Task: estimate the GGA-PBEsol result for ScLaO3 [P2_1/m] (on the lattice of LaYO3).
Answer: lowest zone-centre optic mode frequency (negative when imaginary) 100.9 cm⁻¹, orientationally averaged electronic relative permittivity ε_r,∞ 4.828 and static refractive index n(0) averaged over directions 2.197
Measurements on ScLaO3 (Pnma) find a refractive index of 2.15 (film, ellipsometry at 400 nm).

Q: What does GGA-PBEsol give for ZnCdSSe [P3m1] (at 2 GPa)?
A: The lowest zone-centre optic mode frequency (negative when imaginary) is 40.42 cm⁻¹.

Task: estimate the SevenNet-l3i5 (machine-learned potential) result for ThPd2Si2 [I4/mmm].
Answer: lowest zone-centre optic mode frequency (negative when imaginary) 92.37 cm⁻¹

Task: estimate the PET-MAD-S 1.6 (machine-learned potential) result for Zn2Mg2SeTe3 [Pmm2] (+5.4% shear strain between [001] and [010]).
Answer: lowest zone-centre optic mode frequency (negative when imaginary) 48.66 cm⁻¹

Task: estimate the CHGNet 0.3.0 (machine-learned potential) result for naquite (FeSi) (+2.4% uniaxial strain along [001]).
Answer: lowest zone-centre optic mode frequency (negative when imaginary) 70.30 cm⁻¹

Task: estimate the PET-MAD-S 1.6 (machine-learned potential) result for B19 TiPd [Pmma].
Answer: lowest zone-centre optic mode frequency (negative when imaginary) 86.49 cm⁻¹

Task: estimate the SevenNet-0 (machine-learned potential) result for NiCoSi4 [P4/mmm] (-4.5% biaxial strain in the (001) plane, other dimensions held).
Answer: lowest zone-centre optic mode frequency (negative when imaginary) 88.33 cm⁻¹

Task: estimate the r2SCAN+D3(BJ) result for BaNaAgSnSe4 [C2].
Answer: lowest zone-centre optic mode frequency (negative when imaginary) 30.72 cm⁻¹, orientationally averaged electronic relative permittivity ε_r,∞ 5.992 and static refractive index n(0) averaged over directions 2.448

Q: What does SevenNet-l3i5+D3(BJ) (machine-learned potential) give for InS [P-6m2]?
A: The lowest zone-centre optic mode frequency (negative when imaginary) is 18.01 cm⁻¹.

Task: estimate the SevenNet-0 (machine-learned potential) result for MgPbLi2P2O8 [P-3].
Answer: lowest zone-centre optic mode frequency (negative when imaginary) -38.45 cm⁻¹

Task: estimate the GGA-PBEsol result for a sheet of HfZrSn2Se8 (+2.4% uniaxial strain in its plane, at right angles to a shortest lattice vector, other dimensions held).
Answer: lowest zone-centre optic mode frequency (negative when imaginary) 20.51 cm⁻¹

Q: What does LDA+U give for PbMnO4 [Cmmm]?
A: The lowest zone-centre optic mode frequency (negative when imaginary) is -106.2 cm⁻¹.